Calculated properties

Calculations on zincblende iron mononitride (F-43m) with PET-OMat-S (machine-learned potential) yield a V/N of 9.4 Å3/atom. In experiments on it, the volume is 9.99 Å³/atom (diffraction).

With HSE06@PBE, we obtain for ordered Ba0.5Sr0.5ZrO3 (Amm2) (applied [100]–[010] shear of +1.12%) a calculated bandgap of 5.11 eV.

Calculations on hexagonal lanthanum chloride (P63/m) (at p = 4 GPa) with PBE0@PBE yield a calculated direct band gap of 7.570 eV. When LaCl3 (P63/m) at ambient pressure is measured, the band gap is 7.0 eV.

Calculations on Sn2AuCu2Ag (I4mm) with PET-OMat-S (machine-learned potential) yield an elastic stiffness constant C44 of 31.27 GPa, a ν_VRH of 0.354, a speed of sound (longitudinal, polycrystalline) of 3.399 km/s, a polycrystalline transverse sound velocity of 1.613 km/s and a θ_D^el of 203.5 K.

Calculations on KI3 (potassium triiodide) (I4/mmm) with vdW-DF yield a formation energy from the elements of -1.11 eV atom⁻¹. Experiment gives KI3 (phase not stated) a formation enthalpy of -76.6 kcal/mol, or -0.83 eV/atom (298 K).

With HSE06@PBE, we obtain for beta-silicon nitride a calculated direct band gap of 6.047 eV. Experiment gives Si3N4 (γ, spinel, Fd-3m) a band gap of 5.05 eV (direct).

Calculations on ordered Hf0.5Zr0.5O2 (P4/nbm) with GLLB-SC yield an electron effective mass m* of 0.91 m_0.

Calculations on ordered Mg0.5Cd0.5Ag (Fm-3m) with r²SCAN yield a formation energy from the elements of -0.15 eV atom⁻¹.

With HSE06@PBE, we obtain for In2AlAs3 (I-4m2) (-3.6% biaxial strain in the (110) plane, other dimensions held) a calculated bandgap of 1.11 eV.

With GFN1-xTB (tight binding), we obtain for In4NPAs2 (R3m) (-1.5% uniaxial strain along [0001]) an elastic strain energy of 1.070 meV per atom and a uniaxial normal stress (compression negative) of -0.980 GPa.

Calculations on Al2O3 (aluminum oxide) (R3m) (biaxial ε_∥ = -3%, (0001) plane) with r²SCAN (remark: without LO-TO splitting) yield a maximum zone-center phonon frequency (no LO-TO splitting) of 1008 cm⁻¹. Experiment gives unstrained Al2O3 (corundum, R-3c) a highest zone-centre phonon of 751 cm⁻¹ (ceramic, Raman backscattering).

With PBE, we obtain for CrN (chromium nitride) (I4/mmm) an a-axis lattice constant of 2.932 Å, a lattice constant c of 4.119 Å, a volumetric mass density of 6.192 g/cm3 and an average nearest-neighbor distance of 2.060 Å. As measured, CrN (NaCl type, Fm-3m) has a density of 6.1 g/cm³ (X-ray density, X-ray powder diffraction).

Calculations on face-centered cubic gold with PBE yield a V/N of 18.2 Å3/atom. Experimentally, it has a volume of 16.96 Å³/atom (diffraction).

Calculations on HfSn3S8 (R-3m) with PBEsol yield a volumetric mass density of 4.767 g/cm3, an average nearest-neighbor distance of 2.556 Å, an a-axis lattice constant of 7.328 Å, a lattice constant c of 17.78 Å and a mean distance d_avg of the 6 nearest atoms from the Hf site of 2.550 Å.

With r²SCAN, we obtain for Al4Pt (Ccce) a density of states N(E) averaged over approximately E_F ± 0.4 eV of 0.356 states/eV per atom.

With MACE-MPA-0 (machine-learned potential), we obtain for TiSiO4 (titanium orthosilicate) (I41md) (remark: without LO-TO splitting) a maximum zone-center phonon frequency (no LO-TO splitting) of 859 cm⁻¹.